Ta2V2CN3 (C2/m) was studied in MACE-MPA-0 (machine-learned potential), where its B0 equals 235 GPa.
Within PET-MAD-S 1.6+D3(BJ) (machine-learned potential), AlGa2P3 (I-4m2, No. 119) is found to have a B0 of 82 GPa.
Within SevenNet-0 (machine-learned potential), Na2AgCuO4 (Amm2) is found to have a B0 of 40 GPa.
Within Stillinger-Weber (force field), ordered Cd0.75Zn0.25S (P-43m, No. 215) (at the lattice parameters of Cd3ZnSe4) is found to have a B0 of 48 GPa.
Within GFN1-xTB (tight binding), Co3Ni5Si3Ge (Pm) is found to have a B0 of 101 GPa.
Within PET-OMat-S (machine-learned potential), ordered Mg0.5Zn0.5Te (P-4m2, No. 115) is found to have a B0 of 38 GPa.
Within MACE-MPA-0+D3(BJ) (machine-learned potential), Al2GaInO6 (R3, No. 146) is found to have a B0 of 207 GPa.
As measured, AgCl (Fm-3m) has a bulk modulus of 42 GPa (300 K, isothermal, from elastic constants). Within MS2, rock-salt AgCl (Fm-3m) is found to have a B0 of 50 GPa.
Within PET-OMat-S (machine-learned potential), Pd3FeB4 (Pm, No. 6) is found to have a B0 of 195 GPa.
Within PET-OMAD-S (machine-learned potential), ScIn5N6 (Cm, No. 8) is found to have a B0 of 132 GPa.
Within MACE-MPA-0 (machine-learned potential), TaBiSr2O6 (Amm2, No. 38) is found to have a B0 of 41 GPa.
Within MACE-MPA-0 (machine-learned potential), WSiC2 (R3m, No. 160) is found to have a B0 of 176 GPa.
CrBe12 (I4/mmm, No. 139) was studied in SevenNet-0 (machine-learned potential), where its B0 equals 164 GPa.
Experiment gives Ru (hcp, P63/mmc) a bulk modulus of 320.8 GPa. Within vdW-DF2, Ru (Fm-3m, No. 225) is found to have a B0 of 245 GPa.
Within DFT (PBEsol), AlGaIn2O6 (P-6m2, No. 187) is found to have a B0 of 192 GPa.
Within PET-OMat-S (machine-learned potential), Cu2AsBr (P3m1) is found to have a B0 of 51 GPa.
TiCeKO4 (P4/nmm, No. 129) was studied in MACE-MPA-0 (machine-learned potential), where its B0 equals 84 GPa.
As measured, GaN (hexagonal, P63mc) has a bulk modulus of 188 GPa. Within GFN1-xTB (tight binding), zinc blende GaN (F-43m, No. 216) is found to have a B0 of 97 GPa.
Within MACE-MPA-0+D3(BJ) (machine-learned potential), ordered GaTe0.5Se0.5 (R3m, No. 160) is found to have a B0 of 32 GPa.
Ni2PdIrSi4 (Pm, No. 6) was studied in SevenNet-l3i5 (machine-learned potential), where its B0 equals 167 GPa.
Experiment gives HgF2 (Fm-3m) a bulk modulus of 94.4 GPa (powder, high-pressure X-ray diffraction). HgF2 (Fm-3m) (on the lattice of CdF2) was studied in PET-OMAD-S (machine-learned potential), where its B0 equals 162 GPa.
NbSiC2 (P6_3mc, No. 186) was studied in PET-OMat-S (machine-learned potential), where its B0 equals 184 GPa.
Within SevenNet-0 (machine-learned potential), In2MgN2F2 (F-43m, No. 216) is found to have a B0 of 79 GPa.
Within PET-OMat-S (machine-learned potential), AlGa2In2Sb5 (R3m, No. 160) is found to have a B0 of 42 GPa.